DFT results

B2 HfCo (Pm-3m) was studied in PBEsol (remark: not the ground state), where its density of states within about 0.2 eV of the Fermi energy equals 1.073 states/eV per atom, its average band velocity magnitude at EF equals 3.897 10⁵ m/s, its spin polarization ratio near the Fermi energy equals -13.53 %, its C11 equals 220.1 GPa and its C44 equals 53.28 GPa.

Within MACE-MPA-0+D3(BJ) (machine-learned potential), ordered W₀.₅Mo₀.₅Se₂ (#187) is found to have a ΔEf of -0.65 eV/atom.

α-AlF3 (R-3c) was studied in PBE (remark: without LO-TO splitting), where its highest phonon wavenumber at q = 0 (without LO–TO splitting) equals 686 cm-1.

Within PBE, ordered W₀.₂₅Mo₀.₇₅N (#187) ([112̄0], [11̄00] shear strain component = +1.12%) is found to have a mean nearest-neighbour (NN) spacing of 2.158 Å, a minimum distance from N to its nearest neighbors of 2.135 Å and a maximum first-shell N–neighbour separation r_max of 2.258 Å.

Ca₃AsBr₃ (#221) (with the lattice vectors of Ca₃AsCl₃) was studied in r²SCAN, where its theoretical Eg equals 1.83 eV.

Within PBE, ScNbH₂ (#47) ((100) plane strained biaxially by +2.4%) is found to have an atomic volume of 12.1 Å3/atom.

Within rev-vdW-DF2, Sn2Si4C3Ge3 (P3m1) (+3.6% biaxial strain in the (0001) plane, other dimensions held) (remark: doubtful) is found to have a minimum distance from Ge to its nearest neighbors of 2.303 Å.

cristobalite-type BAsO₄ ((001) plane strained biaxially by +1.5%) was studied in PBE+D3(BJ), where its atomic volume equals 11.7 Å3/atom. In experiments on unstrained BAsO4 (I-4), the volume is 11.26 Å³/atom (diffraction).

Within r²SCAN, ordered RuGe₀.₂₅Si₀.₇₅ (#146) (-2.4% uniaxial strain parallel to [0001]) is found to have an E(ε) − E(0) of 8.616 meV per atom and a tension-positive uniaxial stress of -8.594 GPa.

Pb₂TaTiO₆ (#225) was studied in LDA (remark: doubtful: it includes the strain energy of another functional's geometry), where its ΔEf equals -2.63 eV/atom.

Within PBE, CaSrNb2O6 (Pmm2) is found to have a mass per unit volume of 5.106 g cm⁻³, a mean nearest-neighbour (NN) spacing of 2.149 Å, a unit-cell parameter a of 4.060 Å, a b-axis lattice constant of 8.109 Å, a c of 4.045 Å and an average of the 5 shortest interatomic distances from the Nb site of 2.026 Å.

TaSi₂CGe₂ (#156) was studied in PBEsol, where its atomic volume equals 15.4 Å3/atom.

Within PBE+D3(BJ), ReVS₄ (#164) is found to have an atomic volume of 16.4 Å3/atom.

Within PBEsol, GaAlBi2 (P3m1) is found to have an atomic volume of 31.9 Å3/atom.

ScSbSeTe₂ (#8) was studied in PET-MAD-S 1.6+D3(BJ) (machine-learned potential), where its Hill-averaged shear modulus GH equals 25.09 GPa and its E_Hill equals 61.31 GPa.

Within r²SCAN, SrCaFeNbO6 (F-43m) is found to have a magnetic moment of 0.19 μ_B/atom.

AgCrTe₂ (#160) was studied in revPBE+U, where its max. atomic spin moment ms equals 3.625 μ_B.

wurtzite Si₀.₅Ge₀.₅ (#186) ((0001) plane strained biaxially by +1.5%) was studied in Tersoff (force field), where its atomic volume equals 21.8 Å3/atom.

ordered Hf₀.₅Zr₀.₅N (#8) was studied in rSCAN (remark: doubtful: it includes the strain energy of another functional's geometry), where its ΔEf equals -2.01 eV/atom.

Al4Te2SeS (P3m1) was studied in HSE06@PBE, where its theoretical smallest direct gap equals 2.035 eV.

Within HSE06@PBE, berlinite AlPO₄ is found to have a theoretical Eg of 7.43 eV. Measurements on AlPO4 (phase not stated) find an optical gap of 8.1 eV.

Ni₆CuAl (#123) ([001], [110] shear strain component = +1.8%) was studied in PBEsol, where its density of states within about 0.2 eV of the Fermi energy equals 1.085 states/eV per atom, its spin polarization ratio near the Fermi energy equals -39.18 %, its max. atomic spin moment ms equals 0.417 μ_B, its E(ε) − E(0) equals 1.401 meV per atom and its tangential stress equals 2.323 GPa.

Within rev-vdW-DF2, Pb8SSe4Te3 (Pm) (remark: doubtful) is found to have a hole effective mass mh* harmonically averaged over directions of 0.147 mₑ.

Within PBE, NbTi3O8 (C222) (+1.5% shear strain between [100] and [010]) is found to have a magnetic moment of 0.04 μ_B/atom.

Within PET-MAD-S 1.6 (machine-learned potential), TiC (P63/mmc) is found to have an atomic volume of 12.2 Å3/atom. As measured, TiC (Fm-3m) has a volume of 10.13 Å³/atom (diffraction).

Within HSE06@PBE, rhombohedral KO3I (R3m) is found to have a theoretical Eg of 3.02 eV. When KO3I (P1) is measured, the optical gap is 4.02 eV (single crystal, 298 K, optical absorption edge).

In₂Ga₃AlN₆ (#8) ((001) plane strained biaxially by +3%) was studied in HSE06@PBE, where its theoretical Eg equals 2.02 eV.

Within PBEsol, Co6TiSiGe5 (P6mm) (+1.5% uniaxial strain along [0001], other dimensions held) is found to have a density of states within about 0.4 eV of the Fermi energy of 0.807 states/eV per atom, a spin polarization ratio near the Fermi energy of -0.60 %, a max. atomic spin moment ms of 0.230 μ_B, an E(ε) − E(0) of 3.418 meV per atom and a tension-positive uniaxial stress of 6.092 GPa.

Sr₂Fe₂OS₂F₂ (#139) (+2% strain along [100], no Poisson relaxation) was studied in revTPSS, where its density of states within about 0.2 eV of the Fermi energy equals 0.308 states/eV per atom, its spin polarization ratio near the Fermi energy equals -68.62 % and its max. atomic spin moment ms equals 3.488 μ_B. Experimentally, Sr2Fe2OS2F2 (I4/mmm) has an ordered moment of 3.3 μB (for Fe, give or take 0.1, taking the structure to be a non-collinear two-k one, at 12 to 20 K, by neutron diffraction, on a powder).

PdNi (#187) ((101̄0) plane strained biaxially by -0.75%) was studied in SCAN, where its magnetic moment equals 0.61 μ_B/atom.

TiO₂-II (#60) ((100) plane strained biaxially by -2%) was studied in LDA, where its hole effective mass mh* harmonically averaged over directions equals 2.098 mₑ, its E(ε) − E(0) equals 7.950 meV per atom and its average in-plane stress (tensile positive) equals -6.130 GPa. As measured, unstrained TiO2 (anatase, I41/amd) has a hole mass of 0.8 m_e (298 K).

Within PW91, Nb₃W₃C₅ (#8) (+2.4% uniaxial strain parallel to [100]) is found to have a density of states within about 0.4 eV of the Fermi energy of 0.416 states/eV per atom.